According to optB88-vdW, 1T-HfSe$_2$ has a volume per atom of 25.6 A^3/atom.
At the rev-vdW-DF2 level, HfMoSeTe3 in P3m1 (+1% biaxial strain in the (0001) plane) shows a volume per atom of 26.5 A^3/atom.
At the PW91 level, Ni6GaSi2 in P-62m shows a volume per atom of 11.4 A^3/atom.
According to PET-OMAD-S (machine-learned potential), Ni$_2$B in I4/mcm, tetragonal (biaxially strained by +2% in the (100) plane) has a volume per atom of 8.7 A^3/atom. In experiments on unstrained Ni2B (I4/mcm), the volume is 8.82 Å³/atom (diffraction).
According to PET-OMAD-S (machine-learned potential), ordered Sn$_{0.25}$Si$_{0.25}$Ge$_{0.5}$ in R3m, rhombohedral has a volume per atom of 24.7 A^3/atom.
According to DFT-PBEsol, Pt$_2$Pb$_3$S$_4$Se in Cm, monoclinic has a volume per atom of 22.6 A^3/atom.
At the MACE-MPA-0 (machine-learned potential) level, Ni$_7$Co$_2$Fe$_3$ in Pmm2, orthorhombic (biaxially strained by +2.4% in the (001) plane) shows a volume per atom of 11.4 A^3/atom.
At the PBE+D3(BJ) level, MoReS$_2$Te$_2$ in P3m1, trigonal shows a volume per atom of 20.0 A^3/atom.